Calculations on FePb2TaO6 (Fm-3m) with LDA (VWN)+U (remark: doubtful) yield a net spin moment of 0.50 μB per atom.

With PBE, we obtain for NiAs-type CrTe (shear strain of +5.4% between the [1-100] and [0001] directions) a net spin moment of 1.92 μB per atom. Experiment gives unstrained CrTe (P63/mmc) a saturation moment per atom of 1.065 μB (10 K, magnetisation against field).

With PBE, we obtain for rhodochrosite (MnCO3) (R-3c) a net spin moment of 0.00 μB per atom.

Calculations on orthorhombic lanthanum manganese iron silicide (La4Mn3FeSi4) (No. 25) with PBEsol yield a net spin moment of 0.44 μB per atom.

Calculations on rhombohedral intermetallic ScZr4Ni5Sn5 (No. 160) with PBE yield a net spin moment of 0.00 μB per atom.

Calculations on cubic intermetallic Co3Au (No. 221) with optB88-vdW yield a net spin moment of 1.23 μB per atom.

With rSCAN, we obtain for tetragonal intermetallic TiCo2Ta (No. 123) a net spin moment of 0.01 μB per atom.

Calculations on FePt2Ni (P4/mmm) with WC yield a net spin moment of 1.16 μB per atom.